DFT results

Within DFT (PBEsol), BaPd<sub>2</sub>As<sub>2</sub> in C2/m, No. 12 (lattice fixed to that of BaNi<sub>2</sub>As<sub>2</sub>) is found to have a density of states within about 0.2 eV of the Fermi level of 0.772 states/eV per atom.

Within DFT (r2SCAN), NaNi<sub>3</sub>F<sub>7</sub> in Imma, No. 74 is found to have a net magnetic moment of 0.00 μB/atom.

WS<sub>2</sub> in P6<sub>3</sub>/mmc, No. 194 (-2% isotropic strain within the (0001) plane) was studied in hybrid DFT (HSE06), where its calculated band gap equals 1.45 eV. Experimentally, unstrained WS2 (P63/mmc) has a band gap of 1.32 eV (indirect, bulk).

A sheet of HfPtS<sub>2</sub>Se<sub>2</sub> (under an in-plane biaxial strain of +1.6%) was studied in PBE0@PBE (remark: doubtful), where its ionization energy equals 6.74 eV.

Within AM05+U, CaMnC<sub>2</sub>O<sub>6</sub> in R-3, No. 148 (lattice fixed to that of CaMgC<sub>2</sub>O<sub>6</sub>) is found to have a mean electron effective mass of 1.37 m_e.

Within DFT (PBE), Ge<sub>3</sub>C in P3m1, No. 156 is found to have a lowest optical phonon at the zone centre (negative if imaginary) of -315.5 cm⁻¹.

Within DFT (PBE), Sr<sub>2</sub>TiSnO<sub>6</sub> in I4/m, No. 87 (uniaxial [110] strain of +1%) is found to have an energy relative to the unstrained cell of 0.797 meV/atom and a uniaxial stress, positive in tension of 2.138 GPa.

Within DFT (LDA), MnP-type PtGe in Pnma, No. 62 is found to have a volume of 15.9 Å³/atom. Measurements on it find a volume of 16.08 Å³/atom (diffraction).

ordered HfSSe<sub>0.5</sub>Te<sub>0.5</sub> in Pm, No. 6 was studied in PBE+D3(BJ), where its volume equals 24.1 Å³/atom.

Within DFT (PBE), Sr2NbPbO6 in P4/mmm (at 12 GPa) is found to have a density of states at the Fermi level of 0.063 states/eV per atom.

Within rev-vdW-DF2, WTa3O8 in Cm (at 6 GPa) is found to have a density of states within about 0.4 eV of the Fermi level of 0.232 states/eV per atom.

Within DFT (PBEsol), Ga4P3As in Cm (-3% uniaxial strain along [010]) is found to have a calculated band gap of 0.99 eV. Measurements on GaP0.75As0.25 (alloy, F-43m) find a band gap of 2.12 eV (300 K, indirect, single-crystal epitaxial film, optical measurement).

rutile-type CaBr2 in P42/mnm was studied in hybrid DFT (HSE06), where its calculated band gap equals 5.66 eV.

AgSn in P4/mmm, No. 123 was studied in revPBE, where its density of states within about 0.2 eV of the Fermi level equals 0.367 states/eV per atom and its mean Fermi velocity equals 11.80 10⁵ m/s.

TaNbHf<sub>3</sub>Mn in R3m, No. 160 was studied in MACE-MPA-0 (machine-learned potential), where its formation energy equals 0.19 eV/atom.

Within PET-OMat-S (machine-learned potential), InBSb<sub>2</sub> in R3m, No. 160 is found to have an elastic constant C44 of 18.22 GPa, a Poisson's ratio (Hill average) of 0.352, a Vickers hardness (empirical estimate) of 2.320 GPa, a longitudinal speed of sound in a polycrystal of 3.376 km/s, a transverse speed of sound in a polycrystal of 1.612 km/s and an elastic Debye temperature of 182.4 K.

ordered Cs<sub>0.5</sub>K<sub>0.5</sub>GeCl<sub>3</sub> in P4/mmm, No. 123 was studied in DFT (PBEsol), where its formation energy equals -1.35 eV/atom.

Within DFT (PBEsol), SrFe<sub>2</sub>P<sub>4</sub>O<sub>14</sub> in P-1, No. 2 (-1.5% isotropic strain within the (001) plane) (remark: not the ground state; doubtful) is found to have a hole mass (harmonic mean over directions) of 1.535 m_e.

InAl5N6 in P3m1 was studied in HSE06@PBE, where its calculated band gap equals 2.52 eV.

A sheet of MoZrTiS<sub>6</sub> was studied in DFT (PBE), where its work function equals 5.69 eV.

Within PET-OMat-S (machine-learned potential), CuGeSb2S5 in P3m1 (remark: doubtful: it includes the strain energy of another functional's geometry) is found to have a formation energy of -0.17 eV/atom.

Within DFT (PBEsol), MnBO<sub>3</sub> in R-3, No. 148 is found to have a volume of 8.7 Å³/atom.

Within DFT (PBE), GaAl<sub>2</sub>BAs<sub>4</sub> in Cm, No. 8 (at 3 GPa) is found to have a lattice constant b of 3.750 Å, a lattice constant c of 6.425 Å, a density of 4.435 g/cm³, a mean distance to the nearest neighbour of 2.297 Å, a shortest distance from Ga to its first shell of neighbours of 2.383 Å and a longest distance from Ga to its first shell of neighbours of 2.469 Å.

NiCu<sub>7</sub> in C2/m, No. 12 was studied in PET-OMat-S (machine-learned potential), where its volume equals 11.6 Å³/atom.

Within DFT (LDA), Pb3SnS4 in P4mm is found to have a volume of 24.2 Å³/atom.

CoAl3 in R-3m was studied in EAM (force field) (remark: doubtful: it relaxed to a cell whose proportions differ from the given one's by over 8%), where its lowest optical phonon at the zone centre (negative if imaginary) equals 98.16 cm⁻¹.

ordered CdSe<sub>0.375</sub>Te<sub>0.625</sub> in Pm, No. 6 (Pm atomic arrangement with 46% mixed pairs) was studied in DFT (LDA), where its formation energy equals -0.41 eV/atom.

La3BiAl2O9 in P4/mmm was studied in vdW-DF (remark: doubtful: it includes the strain energy of another functional's geometry), where its formation energy equals -2.72 eV/atom.

Within PBE+D3(BJ), cubic Cs3Sb in Fm-3m (+2.4% biaxial strain in the (110) plane, other dimensions held) is found to have a calculated band gap of 0.60 eV. In experiments on unstrained Cs3Sb (DO3, Fm-3m), the band gap is 1.6 eV.

NiCu<sub>3</sub>Al<sub>4</sub> in Pmmm, No. 47 (uniaxial [100] strain of +1.2%) was studied in DFT (PBEsol), where its volume equals 12.6 Å³/atom.

CdI<sub>2</sub> in P4<sub>2</sub>/nmc, No. 137 was studied in r2SCAN+D3(BJ) (remark: doubtful), where its volume equals 41.2 Å³/atom. As measured, CdI2 (P3m1) has a volume of 35.47 Å³/atom (diffraction).

Within PET-OMAD-S (machine-learned potential), ordered Mg<sub>0.625</sub>Hg<sub>0.375</sub>S<sub>0.5</sub>Se<sub>0.5</sub> in R3m, No. 160 (+1.5% isotropic strain within the (0001) plane) is found to have a volume of 25.7 Å³/atom.